Computed values

We ran DFT-PBEsol on substitutional Ge on the P site (Ge_P) in zincblende boron phosphide (1 in 27) (remark: doubtful: it includes the strain energy of another functional's geometry) and found that its substitution energy is 2.3 eV. We ran r2SCAN+rVV10 on a (111)-oriented surface of cubic Al₃Ni (Pm3̄m) (11.1 Å film) and found that its calculated band gap is 0.0 eV. Measurements on bulk Al3Ni (Pnma) find a band gap of 0 eV (metallic, no gap). When a (110)-oriented surface of tetragonal ordered Mg₀.₅Cd₀.₅O (P4/mmm) (4.6 Å film) is calculated with HSE06@PBE, the ionization energy is 5.4 eV. We ran WC on a (001)-oriented surface of rocksalt hafnium carbide (Fm3̄m) (4.6 Å film) (remark: doubtful: it includes the strain energy of another functional's geometry) and found that its surface energy is 2.2 J/m². In experiments on HfC (phase not stated), the mean surface energy is 1.825 J/m² (1773 K, multiphase equilibrium). When a neutral missing Ge atom (v_Ge) (site 2 of 3) in monoclinic ordered Ge₁.₅Si₁.₅N₄ (Pm) (42-atom cell, from the pure elements) is calculated with WC (remark: doubtful: it includes the strain energy of another functional's geometry), the formation energy is 8.6 eV. We ran PBE+D3(BJ) on a two-dimensional structure of monoclinic ordered Sb₂S₁.₅Se₀.₅Te (Pm) (2 layers) (remark: doubtful) and found that its ionization energy is 4.9 eV. When a two-dimensional structure of rhombohedral gallium(II) sulfide (R3m) (1 layer) is calculated with DFT (LDA), the calculated band gap is 2.5 eV. Measurements on GaS (3-layer polytype, R3m) find a band gap of 2.53 eV (nanostructure, optical). We ran DFT-PBEsol on rhombohedral vanadium sesquioxide and found that its largest spin moment on one atom is 0.802 μB. Experimentally, V2O3 (R-3c) has an ordered moment of 1.2 μB (for V). We ran DFT-r2SCAN on a (111)-oriented surface of cubic carbon (Fd3̄m) (10.3 Å film, hydrogen-capped) and found that its electron affinity is 0.4 eV. We ran PET-MAD-S 1.6 (machine-learned potential) on a (110)-oriented surface of cubic ScAu₂In (Fm3̄m) (7.1 Å film) and found that its surface energy is 1.0 J/m². When a (100)-oriented surface of orthorhombic Ni₂GaAs (Pmn2₁) (5.2 Å film) is calculated with DFT-PBE, the density of states within about 0.2 eV of the Fermi level is 0.685 states/eV per atom. We ran LDA (VWN) on orthorhombic ordered PdSn₀.₅Ge₀.₅ (Pmn2₁) and found that its density of states within about 0.4 eV of the Fermi level is 0.271 states/eV per atom. We ran WC on substitutional Al on the Hg site (Al_Hg) (next to 3 Se and 1 Te) in monoclinic ordered HgS₀.₂Se₀.₄Te₀.₄ (Cm) (1 in 15) and found that its calculated gap between filled and empty levels is 0.000 eV. When the (11-20) surface of LaYO3 (P3m1) (3.8 Å film) is calculated with DFT-PBE (remark: doubtful: it includes the strain energy of another functional's geometry), the surface energy is 0.9 J/m². When Ga2AlAsSb2 (Imm2) is calculated with revPBE, the volume is 29 Å³ per atom. When trigonal ScGe₂GaTe₅ (P3m1) is calculated with r2SCAN+rVV10, the density of states within about 0.4 eV of the Fermi level is 0.308 states/eV per atom. We ran PET-OMat-S (machine-learned potential) on substitutional In on the Sn site (In_Sn) in tetragonal ordered Sn₀.₅Si₀.₅O₂ (P4̄2₁m) (1 in 4) and found that its substitution energy is 1.7 eV. We ran CHGNet 0.3.0 (machine-learned potential) on rhombohedral VCrF₆ (R3̄) and found that its shear modulus (Hill average) is 21.82 GPa, its Young's modulus (Hill average) is 52.44 GPa, its highest zone-centre vibration of the computed cell is 514.6 cm⁻¹, its energy of mixing from VF3 and CrF3 in the R-3c structure is -12.25 meV/atom, its Poisson's ratio (Hill average) is 0.202 and its longitudinal speed of sound in a polycrystal is 4.121 km/s. We ran MACE-MPA-0 (machine-learned potential) on MgZn4O5 (I-4) (remark: without LO-TO splitting) and found that its highest zone-center phonon is 507 cm⁻¹. We ran DFT-PBEsol on a (112̄0)-oriented surface of vanadium aluminum carbide MAX phase (P6₃/mmc) (5.8 Å film) and found that its work function is 4.0 eV. When the (0001) surface of hcp Ag (P63/mmc) (9.5 Å film) is calculated with SCC-DFTB (tight binding), the surface energy is 1.1 J/m². When Ag (Fm-3m) is measured, the mean surface energy is 1.14 J/m² (crystal-vapor). We ran SevenNet-l3i5+D3(BJ) (machine-learned potential) on a neutral O vacancy (next to 1 Ti) in Hf2ZrTiO8 (Pm) (24-atom cell, from the pure elements) and found that its formation energy is 6.0 eV. When a (112̄0)-oriented surface of CuPt-ordered In₀.₅Al₀.₅P (8.0 Å film) is calculated with DFT-PBEsol, the ionization energy is 5.5 eV. We ran PW91 on a (110)-oriented surface of beta-LiAg (Pm3̄m) (4.4 Å film) (remark: doubtful: it includes the strain energy of another functional's geometry) and found that its surface energy is 0.6 J/m².